triclinic Sr$_{3}$NiAg [#2] by HSE06 hybrid DFT => mean density of states in a window of roughly ±0.4 eV centred on E$_{F}$ 0.670 states/eV per atom
orthorhombic KLiCu$_{2}$Br$_{4}$(0 0 1) surface [#23], 12.5 Å film by r2SCAN meta-GGA => conduction band minimum below the vacuum level 2.89 eV
tetragonal VCrPt$_{6}$ [#123], Au$_\text{Pt}$ defect (next to 8 Pt and 4 V), 1 in 24 by optPBE-vdW => mean density of states in a window of roughly ±0.4 eV centred on E$_{F}$ 0.975 states/eV per atom, near-E$_{F}$ spin polarization 57.59 %, M$_{tot}$ per cell 16.05 Bohr magnetons, maximum local spin moment 2.944 Bohr magnetons
ScSbSe3, Ge substituting for Sb in a sheet, 1 in 4 by r²SCAN+rVV10 => substitutional energy 0.41 eV
La2YLuO6 [R3], neutral Y-on-La antisite (site 1 of 2), 30-atom cell, from the pure elements by r²SCAN+D3(BJ)-ATM => ΔE$_{f}$ -0.43 eV
orthorhombic ZrMoSi [#62] by MS-B86bl (remark: doubtful: it includes the strain energy of another functional's geometry) => ΔH$_{f}$ -0.71 eV per atom
BaMoO4 [P21/m], (001) surface, 14.9 Å film by GGA-PBEsol => calculated band gap 3.96 eV [experiment: bulk BaMoO4 (I41/a): band gap 4.43 eV (Urbach fit of absorption edge)]
tetragonal ordered Rb$_{0.5}$Li$_{0.5}$Cl(1 0 0) surface [#129], 4.7 Å film by WC (remark: doubtful: it includes the strain energy of another functional's geometry) => surface energy per unit area 0.28 J m⁻²
TiVCoAl [F-43m], (110) surface, 8.4 Å film by DFT-LDA => maximum local spin moment 2.538 Bohr magnetons
trigonal ZnIr$_{2}$Sn$_{2}$ [#164] by GGA-PBEsol => mean density of states in a window of roughly ±0.2 eV centred on E$_{F}$ 0.419 states/eV per atom, Hill-averaged shear modulus G$_{H}$ 55.86 GPa, VRH-averaged elastic modulus E 150.0 GPa, single-crystal elastic constant C11 217.7 GPa, single-crystal elastic constant C12 129.1 GPa, single-crystal elastic constant C13 116.4 GPa
cubic Ra$_{2}$CaWO$_{6}$(1 1 0) surface [#225], 9.0 Å film by r2SCAN meta-GGA => calculated lowest direct band-gap energy E$_{dir}$ 2.739 eV
triclinic Mg$_{2}$Pb$_{5}$Se$_{7}$ [#2], Na$_\text{Mg}$ defect, 1 in 4 by r2SCAN meta-GGA => substitutional energy 0.68 eV
tetragonal RbAgC$_{2}$(1 1 0) surface [#123], 12.6 Å film by GGA-PBEsol => valence band maximum below the vacuum level 5.03 eV
CuPN2 [I-42d] by WC => calculated maximum gap around the Fermi energy 1.774 eV, calculated energy gap between occupied and unoccupied states 1.774 eV
InGa3As4 [I-42m], Si substituting for Ga (site 2 of 2), 1 in 12 by r2SCAN meta-GGA => cell parameter a 5.806 Å, lattice constant c 11.49 Å, ⟨d$_{NN}$⟩ (dopant site, 4-fold coordination) 2.399 Å, ΔV/V (per-atom volumes) 0.546 %
RhCo [I41/amd], (100) surface, 5.4 Å film by HSE06 hybrid DFT (remark: doubtful) => work function Φ 4.41 eV
Mn3Fe4 [R3] by r2SCAN meta-GGA => mean density of states in a window of roughly ±0.4 eV centred on E$_{F}$ 0.936 states/eV per atom, near-E$_{F}$ spin polarization 44.14 %, maximum local spin moment 2.554 Bohr magnetons
hexagonal SrCu$_{3}$ [#194] by GGA-PBEsol => ΔH$_{f}$ -0.04 eV per atom
Rh3S8 [R-3] by PET-MAD-S 1.6 (machine-learned potential) => single-crystal elastic constant C44 70.07 GPa, largest normal-mode wavenumber at the simulation cell's Brillouin-zone center 433.4 cm-1, Voigt-Reuss-Hill Poisson ratio ν$_{VRH}$ 0.252, longitudinal sound velocity v$_{l}$ (polycrystalline) 5.785 km s⁻¹, aggregate shear-wave velocity V$_{S}$ 3.331 km s⁻¹, elastic Debye temperature θ$_{D}$ 431.4 K
tetragonal Sc$_{5}$Pd$_{4}$Zn(1 1 0) surface [#123], 9.2 Å film by HSE06 hybrid DFT => work function Φ 3.59 eV
cubic CaAu$_{7}$ [#225] by MS1 => mean density of states in a window of roughly ±0.4 eV centred on E$_{F}$ 0.334 states/eV per atom
rhombohedral Fe$_{5}$Al$_{2}$ [#166], neutral Vac$_\text{Al}$ defect, 28-atom cell by HSE06 hybrid DFT => mean density of states in a window of roughly ±0.4 eV centred on E$_{F}$ 0.335 states/eV per atom, near-E$_{F}$ spin polarization -20.02 %, M$_{tot}$ per cell 53.65 Bohr magnetons, maximum local spin moment 3.159 Bohr magnetons
cubic V$_{3}$Fe [#223], Mn$_\text{Fe}$ defect, 1 in 8 by WC => mean density of states in a window of roughly ±0.4 eV centred on E$_{F}$ 0.887 states/eV per atom
tetragonal ordered Ta$_{0.5}$Nb$_{0.5}$W$_{3}$ [#123] by GGA-PBEsol => mean density of states in a window of roughly ±0.4 eV centred on E$_{F}$ 0.407 states/eV per atom
Sc2Te3 [Fddd], (100) surface, 4.1 Å film by mBEEF => conduction band minimum below the vacuum level 4.37 eV
monoclinic Sr$_{2}$Ni$_{2}$Sn$_{2}$N(0 1 0) surface [#12], 10.4 Å film by r2SCAN meta-GGA => surface energy per unit area 1.03 J m⁻²
triclinic CuWO$_{4}$ [#2], Cd$_\text{W}$ defect, 1 in 4 by r2SCAN meta-GGA (remark: not the ground state) => cell parameter a 4.666 Å, cell parameter along the b axis 4.947 Å, lattice constant c 5.942 Å, ⟨d$_{NN}$⟩ (dopant site, 6-fold coordination) 2.300 Å, ΔV/V (per-atom volumes) 1.021 %
hexagonal CaZnPH(11$\bar{2}$0) surface [#186], 9.9 Å film by r2SCAN meta-GGA => valence band maximum below the vacuum level 4.24 eV
rhombohedral Ca$_{2}$RhAl$_{3}$ [#166], neutral Vac$_\text{Al}$ defect, 24-atom cell by GGA-PBEsol => mean density of states in a window of roughly ±0.4 eV centred on E$_{F}$ 0.550 states/eV per atom
In3GaSe2S2 [Pm] by r²SCAN+D3(BJ) => calculated band gap 1.07 eV
3C-SiC [#216], Li$_\text{Si}$ defect, 1 in 27 by r²SCAN+D3(BJ) => M$_{tot}$ per cell 3 Bohr magnetons, maximum local spin moment 0.370 Bohr magnetons
HfZr2S2Se4 [Cm] by r²SCAN+D3(BJ) (remark: doubtful) => electron effective mass m* 0.57 m₀